First-principles data

[AM05] tetragonal RuAl2 (I4/mmm), [110] axis strained uniaxially by -1%: E(ε) − E(0) = 1.373 meV atom⁻¹, applied uniaxial stress (σ > 0 for tension) = -3.163 GPa
[SevenNet-0 (machine-learned potential)] Mg2Sb2O7 (C2/m): average volume per atom = 14.3 Å³/atom
[MACE-MPA-0 (machine-learned potential)] Hg2Cd3Se4Te (Imm2), -2% biaxial strain in the (100) plane: average volume per atom = 31.1 Å³/atom
[WC] tetragonal Y4BiS3 (I4/mmm) (remark: doubtful: it includes the strain energy of another functional's geometry): formation energy = -1.73 eV/atom
[WC] rhombohedral NiHf (R-3m) (remark: doubtful: it includes the strain energy of another functional's geometry): formation energy = -0.15 eV/atom; vs measured: NiHf (Cmcm): formation enthalpy = -96.7 kJ/mol (by direct synthesis calorimetry)
[PBEsol] monoclinic Rb2PbGe2Te4 (C2/m): electron band mass = 0.22 m_e
[HSE06] CoPt2Zn (P4mm), on the lattice of CoNi2Zn: electronic DOS in a window of about ±0.2 eV centered on the Fermi energy = 0.273 states/eV per atom, spin polarization around the Fermi energy = -13.84 %, largest local magnetic moment (spin contribution) = 2.073 μ_B
[PET-OMat-S (machine-learned potential)] BiFe2F9 (P321) (remark: not the ground state; doubtful: it relaxed to a cell whose proportions differ from the given one's by over 8%): B0 = 14 GPa
[PET-MAD-S 1.6 (machine-learned potential)] Ag2GeS3 (Cmc21), -3.6% uniaxial strain along [010]: average volume per atom = 22.2 Å³/atom; vs measured: unstrained Ag2GeS3 (Cmc21): volume = 22.06 Å³/atom (diffraction)
[MACE-MPA-0 (machine-learned potential)] Sn3SSeTe (Cm): formation energy = -0.37 eV/atom
[MACE-MPA-0 (machine-learned potential)] orthorhombic Fe2Ir5Si (Pbam) (remark: not the ground state): B0 = 282 GPa
[evGW@r2SCAN] orthorhombic SnPbGe4Si10 (Amm2), biaxially strained by +0.75% in the (010) plane: calculated Eg = 0.74 eV
[GW (G0W0@HSE06)] tetragonal LiAgCrO4 (I-4), +3.6% strain along [001], no Poisson relaxation: calculated Eg = 4.77 eV
[PBEsol] monoclinic YScAl4N6 (Pm), [001] axis strained uniaxially by +1.2%: orientationally averaged effective hole mass (harmonic average) = 0.437 m_e, E(ε) − E(0) = 1.993 meV atom⁻¹, applied uniaxial stress (σ > 0 for tension) = 5.511 GPa
[PBEsol] rhombohedral Co3Pd2 (R-3m), AFM stacking of FM (11-20) layers: magnetic moment per atom = 0.00 Bohr magnetons per atom
[BLYP] cubic BeHg3S4 (P-43m) (remark: without LO-TO splitting): highest optical phonon frequency at Γ = 406 1/cm